| compound | symmetry | system | functional | remark | result | experimental value |
|---|---|---|---|---|---|---|
| Ru$_{2}$MoTi$_{3}$ | Cmmm | - | r2SCAN meta-GGA | - | intrinsic resistivity at 300 K 15.8 μΩ·cm | - |
| Zn$_{3}$CuSc$_{2}$ | R$\bar{3}$m | - | DFT (PBEsol) | - | bulk modulus 99 GPa | - |
| Si$_{3}$As$_{4}$ | Fd$\bar{3}$m | - | PBEsol+D3(BJ) | - | calculated band-gap energy 0.00 eV | - |
| GaFrO$_{2}$ | I$\bar{4}$2d | -3.6% biaxial strain in the (001) plane, other dimensions held | r2SCAN+D3(BJ)-ATM | - | ε$_{s}$ 12.7 | - |
| Ni$_{3}$Pt | R$\bar{3}$m | - | HSE12s | doubtful: the cell isn't fully relaxed | average volume per atom 13.5 Å3/atom | - |
| TaHf$_{3}$C$_{4}$ | Cmmm | - | r2SCAN meta-GGA | - | e-ph coupling constant 0.384; mean free path of electrons at room temperature 10.91 nm | - |
| Zn$_{3}$Cd$_{2}$SSe$_{4}$ | R3m | -4.5% biaxial strain in the (11-20) plane | Stillinger-Weber (force field) | without LO-TO splitting | highest optical phonon frequency at Γ 444 cm^-1 | - |
| GeO2 | Pna21 | - | r2SCAN meta-GGA | - | D$_{calc}$ 3.756 g/cc; mean nearest-neighbour (NN) spacing 1.742 Å; a 5.146 Å; lattice constant b 7.116 Å; length of lattice vector c 5.052 Å; average distance from the Ge site to its 4 nearest neighbors 1.745 Å | GeO2 (phase not stated): density 4.228 g/cm³ (given as specific gravity) |
| Zn$_{3}$MgTe$_{4}$ | P$\bar{4}$m2 | - | HSE06 hybrid DFT | - | calculated lowest direct bandgap 2.388 eV | Zn3MgTe4 (alloy, F-43m): band gap 2.4 eV (UV-vis-NIR transmittance) |
| Mg$_{2}$CaSr$_{3}$Se$_{6}$ | C2 | - | DFT (PBEsol) | - | average volume per atom 25.9 Å3/atom | - |
| GaRh$_{2}$Ta | I4/mmm | - | r2SCAN meta-GGA | doubtful | orientationally averaged unscreened plasma frequency 2.933 eV; ab-plane unscreened plasma frequency 1.749 eV; in-plane ρ$_{0}$ × λ (⊥ c) 58.08 10⁻¹⁶ Ω m² | - |
| Cd$_{2}$Zn$_{2}$MgTe$_{5}$ | P1 | - | PET-OMat-S (machine-learned potential) | - | formation enthalpy -0.55 eV per atom | - |
| MgTl2SiTe4 | I-42m | -1.5% axial strain in the [100] direction | DD-r2SCANH | - | calculated band-gap energy 1.44 eV | - |
| δ-SnAu | P6$_{3}$/mmc | - | HSE06 hybrid DFT | - | lowest optical phonon frequency at Γ (imaginary shown as negative) 50.18 cm^-1 | - |
| RuNb$_{2}$ | P$\bar{3}$m1 | at 6 GPa | r2SCAN meta-GGA | - | lowest optical phonon frequency at Γ (imaginary shown as negative) 177.1 cm^-1 | - |
| ZnMgLi$_{2}$Cs$_{2}$S$_{4}$ | C222 | - | PET-OMAD-S (machine-learned potential) | - | bulk modulus 26 GPa | - |